First-principles data

| Crystal | Symmetry | System | Method | Volume [Å³ per atom] | measured |
|---|---|---|---|---|---|
| Mo2SSeTe2 | #160 | - | rVV10 | 22.9 | - |
| Hf2Fe7 | #12 | - | r²SCAN | 13.6 | - |
| Ir3AlB | R-3m | - | MACE-MPA-0 (machine-learned potential) | 13.9 | - |
| S (sulfur) | #221 | external pressure of 1.5 GPa | r²SCAN-L | 16.9 | S (Fddd) at ambient pressure: volume = 25.76 Å³/atom (298 K, diffraction) |
| Mn2Cu2N | #123 | - | WC | 11.3 | - |
| HfZr2PtAu2Al3 | #38 | (001) biaxial strain, ε = -1.5% | PBEsol | 17.6 | - |
| CoNiSi2 | #26 | (001) biaxial strain, ε = -1% | PBEsol | 11.5 | - |
| Sb2Ga2SSe5 | #8 | -0.75% [001] uniaxial strain | PET-MAD-S 1.6+D3(BJ) (machine-learned potential) | 24.0 | - |
| Cd4SSe2Te | Amm2 | at 8 GPa | PBEsol | 25.3 | - |
| InAl2B2BiSb4 | #44 | - | MACE-MPA-0 (machine-learned potential) | 25.9 | - |
| Hf2Nb7C6 | #1 | - | PET-OMAD-S (machine-learned potential) | 13.1 | - |
| TiGeO4 | #82 | - | vdW-DF2 | 20.9 | - |